DFT results

## Ge2P2Te (space group P-3m1), sheet, 2 layers
PBE+D3(BJ) results
work function: 5.04 eV

## MgCd2O3 (space group P-3m1), (10-10) surface, 11.2 Å film
GGA-PBEsol results
work function: 4.98 eV

## InP, film, in (001) orientation,, ~14 Å thick
LDA results
work function: 4.95 eV

## WMoS2Te2 (space group Pm), sheet, 2 layers
PBE+D3(BJ) results
remark: doubtful
work function: 4.11 eV

## IrO$_4$W(100) (space group No. 65), slab thickness = 13.1 Å
GGA-PBEsol results
work function: 5.67 eV

## HfTiSe2Te2 (space group P2/m), sheet, 1 layer
GGA-PBE results
work function: 5.00 eV

## W (space group Pm-3n), (111) surface, 8.4 Å film
GGA-PBEsol results
work function: 4.50 eV
expt.: W (bcc, Im-3m): work function = 4.47 eV (single crystal, (111) face, field emission retarding potential)

## CY$_2$ electride(11$\bar{2}$0), slab thickness = 7.2 Å
LDA results
work function: 2.95 eV
expt.: CY2 (R-3m): work function = 2.9 eV (polycrystal, photoelectron spectroscopy)

## TiW(100) (space group No. 65), slab thickness = 4.7 Å
GGA-PBEsol results
work function: 3.71 eV

## GaSeTeTl (space group No. 160), nanosheet, 2 layers thick
GGA-PBEsol results
remark: doubtful
work function: 4.61 eV

## As$_2$LaRh$_2$(100) (space group No. 129), slab thickness = 4.3 Å
GGA-PBE results
work function: 4.01 eV

## CSi$_3$(100) (space group No. 31), slab thickness = 5.0 Å
r²SCAN results
work function: 4.61 eV

## AgAl$_5$(100) (space group No. 12), slab thickness = 21.2 Å
r²SCAN results
work function: 4.07 eV

## D019 Ti3In (space group P63/mmc), (0001) surface, 9.5 Å film
GGA-PBEsol results
work function: 4.33 eV

## SrPtAs (space group P63/mmc), (11-20) surface, 6.5 Å film
r²SCAN results
work function: 3.63 eV

## LiSc(100) (space group No. 129), slab thickness = 4.8 Å
r²SCAN results
work function: 2.92 eV

## Ga$_2$Zr(010) (space group No. 65), slab thickness = 13.0 Å
LDA results
work function: 4.17 eV

## LiCoO2 (lithium cobalt oxide) (space group P6_3mc), (11-20)-oriented surface, 5.7 Å thick film
GGA-PBE results
work function: 4.67 eV
expt.: LiCoO2 (R-3m): work function = 4.36 eV (p-type)

## BaNiS$_2$(100) (space group No. 129), slab thickness = 10.8 Å
LDA results
work function: 3.96 eV

## CoFeScTa(110) (space group No. 99), slab thickness = 4.3 Å
GGA-PBE results
work function: 3.86 eV

## CoNi$_2$Si$_6$(100) (space group No. 139), slab thickness = 3.8 Å
GGA-PBE results
work function: 4.53 eV

## Al$_2$CoNi(100) (space group No. 51), slab thickness = 8.1 Å
GGA-PBEsol results
work function: 4.89 eV

## delta′-NTi$_2$(001), slab thickness = 4.4 Å
GGA-PBE results
work function: 3.31 eV

## SrZn2Si2 (space group Imm2), (010) surface, 8.9 Å film
GGA-PBEsol results
work function: 3.26 eV